{"compound": "HfTa2Te6 (hafnium tantalum telluride)", "space_group": "#162", "method": "r2SCAN+D4", "formation energy [eV per atom]": -0.57}
{"compound": "BaSi2O5", "space_group": "#62", "method": "hybrid DFT (HSE06)", "calculated least direct gap [eV]": 6.77, "calculated band gap with spin-orbit coupling [eV]": 6.60}
{"compound": "Mn6AlGe (manganese aluminum germanide)", "space_group": "#123", "method": "r2SCAN+rVV10", "mean energy of a set of vacancies [eV]": 1.54}
{"compound": "Ba2Sc2O5 (barium scandium oxide)", "space_group": "#46", "method": "G₀W₀@r2SCAN", "calculated excess of the least direct gap over the band gap by G0W0, before the exciton [eV]": 0.00}
{"compound": "LiSc2Rh3", "space_group": "P-3m1", "method": "DFT (r2SCAN)", "magnetic moment [μB per atom]": 0.00}
{"compound": "Sr3AgMg8(PO4)8", "space_group": "P-1", "method": "PBE0", "volume [Å³ per atom]": 13.7}
{"compound": "Lu3HgN (lutetium mercury nitride)", "space_group": "#221", "method": "DFT (r2SCAN)", "formation energy [eV per atom]": -1.10}
{"compound": "Co-Pt compound CoPt7", "space_group": "#225", "system": "(3 3 1) face", "method": "DFT (r2SCAN)", "surface energy [J/m²]": 1.99}
{"compound": "Lu2RuAl4Ge2 (lutetium ruthenium aluminum germanide)", "space_group": "#139", "method": "DFT (r2SCAN)", "magnetic moment [μB per atom]": 0.00}
{"compound": "Ba2ZnSe3 (barium zinc selenide)", "space_group": "#62", "method": "DD-RSH-CAM with spin-orbit coupling", "calculated excess of the least direct gap over the band gap by DD-RSH-CAM [eV]": 0.00}
{"compound": "NbMnP (niobium manganese phosphide)", "space_group": "#62", "experiment": "ordered moment = 1.2 μB (orthorhombic Pnma, for Mn, earlier magnetic structure determination)", "method": "DFT (r2SCAN)", "largest atomic moment [μB]": 2.48, "magnetisation [T]": 0.00, "size of the spin polarisation at Fermi level [%]": 0.00, "lead of parallel spins over the best other order [meV per magnetic atom]": -95}
{"compound": "Ba8V7O22", "space_group": "C2/m", "system": "(001) surface", "method": "r2SCAN+U", "adsorption energy of H2O on a metal or metalloid ion [eV]": -0.88, "adsorption energy of NH3 on a metal or metalloid ion [eV]": -0.60, "adsorption energy of H2O on a metal or metalloid ion less that of NH3 [eV]": -0.28}
{"compound": "VMnFe4Si2", "space_group": "R-3m", "system": "(11-20) surface", "method": "DFT (r2SCAN)", "surface energy [J/m²]": 2.54}
{"compound": "Ho3GaO6 (holmium gallium oxide)", "space_group": "#36", "system": "Vac_O⁰, O-rich limit", "method": "DFT (r2SCAN)", "formation energy [eV]": 5.15}
{"compound": "CaPb15Te16 (calcium lead telluride)", "space_group": "#229", "system": "(1 1 0) face", "method": "DFT (r2SCAN)", "surface energy [J/m²]": 0.30}
{"compound": "HfPtGe (hafnium platinum germanide)", "space_group": "#62", "system": "(2 1 0) face", "method": "DFT (r2SCAN)", "surface energy [J/m²]": 1.48}
{"compound": "Ga4Al2O9", "space_group": "P-3c1", "method": "G0W0 with spin-orbit coupling", "calculated band gap [eV]": 6.43}
{"compound": "Ho2Ti2O7 (holmium titanium oxide)", "space_group": "#227", "method": "r2SCAN, of the electrons alone, at long wavelengths", "refractive index": 2.326, "birefringence": 0.000}
{"compound": "Co-In compound CoIn3", "space_group": "#136", "system": "(1 1 2) face, non-spin-polarized", "method": "RPBE", "surface energy [J/m²]": 0.60}
{"compound": "CuNiS2 (copper nickel sulfide)", "space_group": "#160", "method": "r2SCAN+rVV10", "remark": "with most of the surface rearranged", "mean surface energy of the equilibrium shape [J/m²]": 0.71, "share of the equilibrium shape on its main form of face [%]": 58, "flatness of the equilibrium shape": 1, "elongation of the equilibrium shape": 1.16, "sphericity of the equilibrium shape": 0.92, "formation energy of a 5 nm particle [eV per atom]": -0.277}
{"compound": "Tb2MgGe2 (terbium magnesium germanide)", "space_group": "#127", "system": "(3 1 0) face", "method": "DFT (r2SCAN)", "surface energy [J/m²]": 1.30}
{"compound": "AgCdInS3 (silver cadmium indium sulfide)", "space_group": "#9", "method": "r2SCAN+rVV10", "density [g/cm³]": 4.86, "energy above competing phases [meV/atom]": 17, "cohesive energy [eV/atom]": 3.35}
{"compound": "SrIr4Ge6 (strontium iridium germanide)", "space_group": "#121", "system": "(1 1 0) face", "method": "DFT (r2SCAN)", "surface energy [J/m²]": 1.26}
{"compound": "IrSb2", "space_group": "Pa-3", "method": "r2SCAN, harmonic", "lowest optical phonon at Γ (negative if imaginary) by r2SCAN [cm⁻¹]": 63, "highest phonon at Γ without the LO shift by r2SCAN [cm⁻¹]": 173, "lowest phonon among the waves that double the cell (negative if imaginary) by r2SCAN [cm⁻¹]": 37, "most imaginary phonon (negative, or 0 if there is none) by r2SCAN [cm⁻¹]": 0, "top of the phonon spectrum by r2SCAN [cm⁻¹]": 173, "mean phonon frequency by r2SCAN [cm⁻¹]": 124}